Simulation summary

Compound & Space group & System & Functional & Result & lab value \\
\hline
CrCa$_{2}$O$_{4}$ & #64 & - & r2SCAN+U & cell volume per atom 11.6 A^3/atom & - \\
FeLi$_{3}$O$_{4}$ & #5 & - & r2SCAN+U & cell volume per atom 8.5 A^3/atom & - \\
AlPO4 & Imm2 & - & PBE & heat of formation -2.57 eV atom⁻¹ & AlPO4 (phase not stated): formation enthalpy = -1733.8 kJ/mol (single crystal, 298 K) \\
Hg$_{5}$K$_{2}$Cl$_{12}$ & #216 & - & r2SCAN+rVV10 & mass per unit volume 3.90 g/cc; E$_{compound}$ − E$_{competing}$ phases 201 meV/atom; E$_{coh}$ 2.07 eV atom⁻¹ & - \\
ZnBaBr$_{4}$ & #88 & - & G0W0 with spin-orbit coupling & theoretical bandgap energy 6.06 eV & - \\
PtF$_{4}$ & #64 & non-spin-polarized & PBE & mass per unit volume 6.39 g/cc; E$_{coh}$ 3.21 eV atom⁻¹; D(E$_{F}$) 0.40 per eV per atom & PtF4 (Fdd2): density = 7.08 g/cm³ \\
ZnCr$_{6}$Si & #200 & - & r2SCAN & highest magnetic moment on any atom 2.32 Bohr magnetons; volume magnetization μ$_{0M}$ 0.00 T; absolute spin polarisation at the Fermi level 0.0 %; ferromagnetic stabilization energy relative to the lowest competing magnetic order -73 meV per magnetic atom & - \\
AlBS$_{3}$ & #9 & - & HSEsol & heat of formation -0.81 eV atom⁻¹ & - \\
Mg$_{2}$AgF$_{7}$ & #2 & - & r2SCAN & cell volume per atom 15.0 A^3/atom & - \\
RhCuTl$_{2}$Br$_{6}$ & #148 & - & HSE06 & theoretical min. direct gap 1.43 eV & - \\
AlLi$_{5}$Se$_{4}$ & #11 & - & PBE & theoretical bandgap energy 2.85 eV & band gap = 3.65 eV (monoclinic Li5GaS4-type, powder, diffuse reflectance spectroscopy) \\
wurtzite ZnS & P63mc & - & G0W0 with the Wannier-Mott model (from r2SCAN) & lowest direct exciton energy (G0W0+BSE) 3.68 eV & - \\
AlCuO$_{2}$ & #119 & - & PBE & heat of formation -1.92 eV atom⁻¹ & - \\
MoSrRa$_{2}$O$_{6}$ & #4 & - & r2SCAN & theoretical bandgap energy 2.48 eV & - \\
RbF$_{3}$ & #166 & - & HSE06 & theoretical bandgap energy 4.26 eV & - \\
α-quartz SiO$_{2}$ & - & - & PBE & mass per unit volume 2.49 g/cc; E$_{compound}$ − E$_{competing}$ phases 10 meV/atom; E$_{coh}$ 6.38 eV atom⁻¹ & density = 2.65 g/cm³ (β-quartz (low-temperature form, trigonal), 293 K), cohesive energy = 6.41 eV per atom (α-quartz) \\
Hf3N4 & R-3m & - & PBE & net magnetization 0.00 μB per atom & - \\
Co$_{2}$Cs$_{2}$O$_{5}$ & #15 & - & r2SCAN+U & highest magnetic moment on any atom 2.75 Bohr magnetons; volume magnetization μ$_{0M}$ 0.00 T; ferromagnetic stabilization energy relative to the lowest competing magnetic order -425 meV per magnetic atom & - \\
NiZrS2 & C2/m & - & HSE06 & theoretical min. direct gap 0.80 eV & - \\
Sn$_{3}$Ti$_{4}$Li & #188 & - & PBE & mass per unit volume 6.10 g/cc; E$_{compound}$ − E$_{competing}$ phases 59 meV/atom; E$_{coh}$ 4.34 eV atom⁻¹; D(E$_{F}$) 1.05 per eV per atom & - \\
ordered SrBr$_{0.5}$Cl$_{1.5}$ & #224 & - & DD-r2SCANH with spin-orbit coupling & theoretical bandgap energy 7.81 eV & - \\
Zr$_{2}$ScICl$_{6}$ & #149 & - & r2SCAN+rVV10 & mass per unit volume 3.54 g/cc; E$_{compound}$ − E$_{competing}$ phases 52 meV/atom; E$_{coh}$ 4.58 eV atom⁻¹ & - \\
inverse spinel Fe$_{2}$CuO$_{4}$ & #74 & element: Fe & PBEsol+U+V & mean linear-response U 6.24 eV; mean linear-response V (metal–ligand) 1.16 eV; d character of the VBM (PBEsol+U+V) 15 % & - \\
RuScBa$_{2}$O$_{6}$ & #225 & - & r2SCAN & mass per unit volume 6.36 g/cc; E$_{compound}$ − E$_{competing}$ phases -98 meV/atom; E$_{coh}$ 5.91 eV atom⁻¹ & - \\